crystal	space group	case	experiment	functional	remark	volume per atom [Å3/atom]
KMoCl6	R-3, rhombohedral	-	-	r2SCAN meta-GGA	-	29.0
Sr2AuO2I	R-3m, rhombohedral	-	-	MACE-MPA-0 (machine-learned potential)	-	25.6
CdI2-type GeI2	P-3m1	+0.75% biaxial strain in the (0001) plane	unstrained GeI2 (P-6m2): volume 32.94 Å³/atom (diffraction)	DFT-LDA	-	33.3
GeClBr	Pmn21, orthorhombic	-	-	rVV10	-	28.8
Mg2BeTe3	Cc, monoclinic	-	-	MACE-MPA-0 (machine-learned potential)	-	30.2
CaZnSi	Cmcm, orthorhombic	-	-	HSE06 hybrid DFT	-	21.4
HfRh2Cu	P4/mmm, tetragonal	-	-	MACE-MPA-0 (machine-learned potential)	-	14.9
rutile tin(IV) oxide	P42/mnm, tetragonal	-2.4% (100) biaxial strain	unstrained SnO2 (P42/mnm): volume 11.92 Å³/atom (diffraction)	PET-OMat-S+D3(BJ) (machine-learned potential)	-	12.2
BaGaAlSe4	P4/nbm	+0.75% biaxial strain in the (001) plane	-	MACE-MPA-0 (machine-learned potential)	-	30.5
RuPd5	P-62m	+1.5% uniaxial strain along [11-20]	-	r2SCAN meta-GGA	-	14.7
RhPt2Zn	Cmmm	-3% biaxial strain in the (001) plane	-	DFT-LDA	-	13.4
defect chalcopyrite CdIn2Te4	I-4	-	volume 34.10 Å³/atom (diffraction)	PET-OMat-S (machine-learned potential)	-	37.4
Re2FeSn3	Cmmm, orthorhombic	-	-	HSE12s	doubtful	19.9
VSnS2Se2	P-3m1	-	-	HSE06+D3(BJ)	-	20.7
BeZn3Se4	Pm	+0.8% biaxial strain in the (010) plane	-	r2SCAN meta-GGA	-	21.5
Ba2Al4Si3Ge	P-4m2, tetragonal	-	-	revTPSS	-	21.7
MnIr3	Pm-3m, cubic	-	-	MACE-MPA-0 (machine-learned potential)	-	14.1
Ca2Mg3Cu	R-3m	-	-	DFT (PBEsol)	-	24.4
Au2GaAlO4	Pnnm, orthorhombic	-	-	PET-OMAD-S (machine-learned potential)	-	11.5
Nb2PtAl3	Cmmm	-	-	HSE06 hybrid DFT	-	15.8
CsWBr6	R-3m	+3% biaxial strain in the (0001) plane	-	DFT-LDA	-	30.2
CsAgPo	P4/nmm	+3% biaxial strain in the (001) plane	-	r²SCAN+SOC	-	40.1
HgIn4P4Se	R3m	-	-	HISS	-	25.8
LaCuAgGe2	I-4m2	-	-	PET-OMat-S (machine-learned potential)	-	19.8
TiPt2Se6	P-3m1, trigonal	external pressure of 2 GPa	-	rev-vdW-DF2	-	20.9
ordered AlP0.4As0.6	I-4m2, tetragonal	external pressure of 1.5 GPa	-	r2SCAN meta-GGA	-	21.5
Zr2AuAg	Pmmm	-	-	HISS+SOC	doubtful: it relaxed to a cell whose proportions differ from the given one's by over 8%	19.6
4H-ZnS	P63mc	-1% uniaxial strain along [11-20]	unstrained ZnS (4-layer polytype, P63mc): volume 19.81 Å³/atom (diffraction)	DFT (PBEsol)	-	19.1
ordered AlP0.625Sb0.375	Pm, monoclinic	+2.25% (010) biaxial strain	-	MACE-MPA-0+D3(BJ) (machine-learned potential)	-	23.6
Sr2Sb2O5	C2/m, monoclinic	-	-	AM05	-	17.9
Sn3Pb2S2Se3	Imm2, orthorhombic	-	-	DFT (PBEsol)	-	26.1
Ba2CdIn	Immm, orthorhombic	-	-	PET-MAD-S 1.6 (machine-learned potential)	-	38.3